compound  symmetry  theory  remark  result  experiment
CSi₃  No. 164  PET-OMAD-S (machine-learned potential)  -  VRH shear modulus G 50.96 GPa; isotropic Young's modulus in the Voigt–Reuss–Hill (VRH) scheme 133.2 GPa; elastic stiffness constant C11 144.2 GPa; elastic stiffness constant C12 81.37 GPa; elastic stiffness constant C13 80.65 GPa; elastic stiffness constant C33 310.3 GPa  -
barium lead iodide BaPb₂I₆  No. 166  rVV10  -  VRH shear modulus G 6.44 GPa; isotropic Young's modulus in the Voigt–Reuss–Hill (VRH) scheme 17.00 GPa; elastic stiffness constant C11 24.98 GPa; elastic stiffness constant C12 11.19 GPa; elastic stiffness constant C13 12.28 GPa  -
sodium lanthanum lithium chloride NaLaLi₂Cl₆  No. 146  PET-OMAD-S (machine-learned potential)  -  VRH shear modulus G 17.86 GPa; isotropic Young's modulus in the Voigt–Reuss–Hill (VRH) scheme 43.69 GPa; elastic stiffness constant C11 47.82 GPa; elastic stiffness constant C12 21.61 GPa; elastic stiffness constant C13 7.05 GPa; elastic stiffness constant C33 69.67 GPa  -
NbHfC  P3m1  PET-MAD-S 1.6 (machine-learned potential)  doubtful: the cell is unstable against strain in DFT  VRH shear modulus G 72.71 GPa; isotropic Young's modulus in the Voigt–Reuss–Hill (VRH) scheme 190.4 GPa; elastic stiffness constant C11 325.5 GPa; elastic stiffness constant C12 82.87 GPa; elastic stiffness constant C13 85.24 GPa; elastic stiffness constant C33 338.6 GPa  -
cadmium mercury zinc selenide CdHgZn₂Se₄  No. 156  GGA-PBEsol  -  VRH shear modulus G 18.82 GPa; isotropic Young's modulus in the Voigt–Reuss–Hill (VRH) scheme 50.78 GPa; elastic stiffness constant C11 79.12 GPa; elastic stiffness constant C12 43.39 GPa; elastic stiffness constant C13 39.18 GPa; elastic stiffness constant C33 106.5 GPa  -
intermetallic Nb₅Fe  No. 123  SevenNet-l3i5 (machine-learned potential)  -  VRH shear modulus G 29.11 GPa; isotropic Young's modulus in the Voigt–Reuss–Hill (VRH) scheme 83.17 GPa; elastic stiffness constant C11 246.7 GPa; elastic stiffness constant C12 159.7 GPa; elastic stiffness constant C13 174.6 GPa; elastic stiffness constant C33 236.4 GPa  -
MgMnNi4Au2N2  I4/mmm  MACE-MPA-0 (machine-learned potential)  not the ground state  VRH shear modulus G 61.59 GPa; isotropic Young's modulus in the Voigt–Reuss–Hill (VRH) scheme 162.3 GPa; maximum zone-centre phonon frequency ω_max of the modelled cell 530.7 cm^-1; mixing energy relative to MgNi₂AuN and MnNi₂AuN in the P4/mmm structure -3.505 meV atom⁻¹; ν (Hill average) 0.318; aggregate compressional wave velocity V_P 4.760 km/s  -
intermetallic Mg₂CoAl₃  No. 194  EAM (force field)  -  VRH shear modulus G 28.65 GPa; isotropic Young's modulus in the Voigt–Reuss–Hill (VRH) scheme 77.43 GPa; elastic stiffness constant C11 122.0 GPa; elastic stiffness constant C12 64.57 GPa; elastic stiffness constant C13 71.05 GPa; elastic stiffness constant C33 124.1 GPa  -
AgSc2AsSe2  I-4m2  PET-OMAD-S (machine-learned potential)  -  VRH shear modulus G 6.92 GPa; isotropic Young's modulus in the Voigt–Reuss–Hill (VRH) scheme 19.94 GPa; elastic stiffness constant C11 74.10 GPa; elastic stiffness constant C12 51.69 GPa; elastic stiffness constant C13 53.15 GPa; elastic stiffness constant C33 57.35 GPa  -
Ba2SrO3  Immm  SevenNet-0 (machine-learned potential)  -  VRH shear modulus G 33.50 GPa; isotropic Young's modulus in the Voigt–Reuss–Hill (VRH) scheme 86.29 GPa; ν (Hill average) 0.288; aggregate compressional wave velocity V_P 4.515 km/s; polycrystalline transverse sound velocity 2.465 km/s; Debye temperature from elastic wave velocities 298.6 K  -
intermetallic Nb₄Cu  No. 69  PET-OMAD-S (machine-learned potential)  -  VRH shear modulus G 36.91 GPa; isotropic Young's modulus in the Voigt–Reuss–Hill (VRH) scheme 102.5 GPa; ν (Hill average) 0.388; aggregate compressional wave velocity V_P 4.780 km/s; polycrystalline transverse sound velocity 2.047 km/s; Debye temperature from elastic wave velocities 271.1 K  -
CsClF  No. 139  GGA-PBEsol  -  VRH shear modulus G 8.38 GPa; isotropic Young's modulus in the Voigt–Reuss–Hill (VRH) scheme 22.12 GPa; elastic stiffness constant C11 28.64 GPa; elastic stiffness constant C12 16.37 GPa; elastic stiffness constant C13 11.11 GPa  -
Zn₇S₄Se₃  No. 160  Stillinger-Weber (force field)  -  VRH shear modulus G 31.23 GPa; isotropic Young's modulus in the Voigt–Reuss–Hill (VRH) scheme 83.29 GPa; elastic stiffness constant C11 124.4 GPa; elastic stiffness constant C12 62.93 GPa; elastic stiffness constant C13 60.13 GPa; elastic stiffness constant C33 136.6 GPa  -
ZnCu2GeTeSe3  Cm  GGA-PBEsol  -  VRH shear modulus G 27.00 GPa; isotropic Young's modulus in the Voigt–Reuss–Hill (VRH) scheme 71.21 GPa; ν (Hill average) 0.319; aggregate compressional wave velocity V_P 4.191 km/s; polycrystalline transverse sound velocity 2.162 km/s; Debye temperature from elastic wave velocities 254.8 K  -
intermetallic TiNi₂  No. 227  EAM (force field)  -  VRH shear modulus G 67.16 GPa; isotropic Young's modulus in the Voigt–Reuss–Hill (VRH) scheme 174.3 GPa; elastic stiffness constant C11 217.2 GPa; elastic stiffness constant C12 106.9 GPa; elastic stiffness constant C44 76.61 GPa; ν (Hill average) 0.298  -
intermetallic MgSr₂Al₇  No. 115  PET-OMat-S (machine-learned potential)  -  VRH shear modulus G 28.81 GPa; isotropic Young's modulus in the Voigt–Reuss–Hill (VRH) scheme 72.36 GPa; elastic stiffness constant C11 83.91 GPa; elastic stiffness constant C12 27.18 GPa; elastic stiffness constant C13 30.76 GPa; elastic stiffness constant C33 101.5 GPa  -
Rb₂HfF₄Cl₂  No. 12  GGA-PBEsol  -  VRH shear modulus G 8.40 GPa; isotropic Young's modulus in the Voigt–Reuss–Hill (VRH) scheme 21.38 GPa; ν (Hill average) 0.273; aggregate compressional wave velocity V_P 2.560 km/s; polycrystalline transverse sound velocity 1.430 km/s  -
LiAlSe₂ (lithium aluminum selenide)  No. 164  PET-MAD-S 1.6 (machine-learned potential)  -  VRH shear modulus G 31.25 GPa; isotropic Young's modulus in the Voigt–Reuss–Hill (VRH) scheme 78.86 GPa; elastic stiffness constant C11 129.2 GPa; elastic stiffness constant C12 47.68 GPa; elastic stiffness constant C13 17.20 GPa; elastic stiffness constant C33 90.50 GPa  -
GaAlP2  P21/m  r²SCAN  -  VRH shear modulus G 53.25 GPa; isotropic Young's modulus in the Voigt–Reuss–Hill (VRH) scheme 131.1 GPa; ν (Hill average) 0.231; empirically estimated Vickers hardness 8.042 GPa; aggregate compressional wave velocity V_P 6.908 km/s  -
intermetallic Ru₂CuAl₃  No. 123  PET-OMat-S (machine-learned potential)  -  VRH shear modulus G 92.85 GPa; isotropic Young's modulus in the Voigt–Reuss–Hill (VRH) scheme 233.6 GPa; elastic stiffness constant C11 267.3 GPa; elastic stiffness constant C12 121.5 GPa; elastic stiffness constant C13 96.34 GPa; elastic stiffness constant C33 284.6 GPa  -
NaGaGeSe₃S  No. 1  PET-OMAD-S (machine-learned potential)  -  VRH shear modulus G 10.76 GPa; isotropic Young's modulus in the Voigt–Reuss–Hill (VRH) scheme 27.70 GPa; maximum zone-centre phonon frequency ω_max of the modelled cell 366.7 cm^-1; mixing energy relative to NaGaGeS₄ and NaGaGeSe₄ in the I4̄ structure -0.553 meV atom⁻¹; ν (Hill average) 0.287; aggregate compressional wave velocity V_P 3.045 km/s  -
tantalum niobium nitride Ta₅NbN₆  No. 139  PET-OMAD-S (machine-learned potential)  -  VRH shear modulus G 167.8 GPa; isotropic Young's modulus in the Voigt–Reuss–Hill (VRH) scheme 421.5 GPa; maximum zone-centre phonon frequency ω_max of the modelled cell 723.7 cm^-1; ν (Hill average) 0.256; aggregate compressional wave velocity V_P 6.515 km/s; polycrystalline transverse sound velocity 3.732 km/s  -
KCdSbBr₃Cl₃  No. 1  PET-OMAD-S (machine-learned potential)  -  VRH shear modulus G 4.67 GPa; isotropic Young's modulus in the Voigt–Reuss–Hill (VRH) scheme 12.51 GPa; maximum zone-centre phonon frequency ω_max of the modelled cell 221.7 cm^-1; mixing energy relative to KCdSbCl₆ and KCdSbBr₆ in the P312 structure -0.372 meV atom⁻¹; ν (Hill average) 0.339; aggregate compressional wave velocity V_P 2.333 km/s  -
CdZn₃Se₃Te  No. 8  Stillinger-Weber (force field)  -  VRH shear modulus G 30.31 GPa; isotropic Young's modulus in the Voigt–Reuss–Hill (VRH) scheme 79.02 GPa; maximum zone-centre phonon frequency ω_max of the modelled cell 318.7 cm^-1; ν (Hill average) 0.303; aggregate compressional wave velocity V_P 4.415 km/s; polycrystalline transverse sound velocity 2.345 km/s  -
scandium gallium oxide Sc₆Ga₂O  No. 225  PET-OMAD-S (machine-learned potential)  -  VRH shear modulus G 48.63 GPa; isotropic Young's modulus in the Voigt–Reuss–Hill (VRH) scheme 121.7 GPa; elastic stiffness constant C11 136.0 GPa; elastic stiffness constant C12 54.25 GPa; elastic stiffness constant C44 54.61 GPa; ν (Hill average) 0.251  -
intermetallic TaOsRh₂  No. 123  GGA-PBEsol  doubtful: differences from other cells or methods may come from unequal k-meshes, smearings or other settings  VRH shear modulus G 177.0 GPa; isotropic Young's modulus in the Voigt–Reuss–Hill (VRH) scheme 447.4 GPa; elastic stiffness constant C11 467.1 GPa; elastic stiffness constant C12 268.2 GPa; elastic stiffness constant C13 217.4 GPa; elastic stiffness constant C33 504.5 GPa  -
MgO (magnesium oxide)  No. 36  r²SCAN  -  VRH shear modulus G 48.01 GPa; isotropic Young's modulus in the Voigt–Reuss–Hill (VRH) scheme 127.6 GPa; maximum zone-centre phonon frequency ω_max of the modelled cell 562.0 cm^-1; ν (Hill average) 0.329; aggregate compressional wave velocity V_P 8.122 km/s; polycrystalline transverse sound velocity 4.103 km/s  MgO (Fm-3m): shear modulus = 128 GPa (recommended reference value G0, fully dense), Poisson's ratio = 0.18 (295 K, Voigt-Reuss-Hill average of measured elastic constants), longitudinal speed of sound = 9.71 km/s (298 K); MgO (rock salt, Fm-3m): transverse speed of sound = 6.049 km/s (300 K, Hill average from single-crystal constants, ultrasonic pulse); MgO (rock-salt, Fm-3m): Young's modulus = 300 GPa
Sc5Y3N8  R-3m  PET-MAD-S 1.6 (machine-learned potential)  -  VRH shear modulus G 141.2 GPa; isotropic Young's modulus in the Voigt–Reuss–Hill (VRH) scheme 331.2 GPa; elastic stiffness constant C11 349.1 GPa; elastic stiffness constant C12 78.32 GPa; elastic stiffness constant C13 72.04 GPa; elastic stiffness constant C33 375.8 GPa  -
magnesium zinc mercury chloride MgZnHgCl₆  No. 8  rVV10  -  VRH shear modulus G 9.56 GPa; isotropic Young's modulus in the Voigt–Reuss–Hill (VRH) scheme 25.59 GPa; maximum zone-centre phonon frequency ω_max of the modelled cell 295.9 cm^-1; mixing energy relative to MgHg₂Cl₆ and MgZn₂Cl₆ in the C2/m structure 7.430 meV atom⁻¹; ν (Hill average) 0.338  -
CsInTe2  C2  PET-OMAD-S (machine-learned potential)  -  VRH shear modulus G 3.35 GPa; isotropic Young's modulus in the Voigt–Reuss–Hill (VRH) scheme 8.94 GPa; ν (Hill average) 0.334; aggregate compressional wave velocity V_P 1.777 km/s; polycrystalline transverse sound velocity 0.887 km/s; Debye temperature from elastic wave velocities 80.98 K  -
Cs2SrMgBr6  Fm-3m  AM05+U  -  VRH shear modulus G 10.25 GPa; isotropic Young's modulus in the Voigt–Reuss–Hill (VRH) scheme 26.36 GPa; elastic stiffness constant C11 40.89 GPa; elastic stiffness constant C12 10.32 GPa; elastic stiffness constant C44 7.80 GPa  -
cesium strontium gallium chloride CsSrGaCl₆  No. 149  MACE-MPA-0+D3(BJ) (machine-learned potential)  -  VRH shear modulus G 5.06 GPa; isotropic Young's modulus in the Voigt–Reuss–Hill (VRH) scheme 13.63 GPa; elastic stiffness constant C11 25.09 GPa; elastic stiffness constant C12 15.90 GPa; elastic stiffness constant C13 10.80 GPa; elastic stiffness constant C33 15.89 GPa  -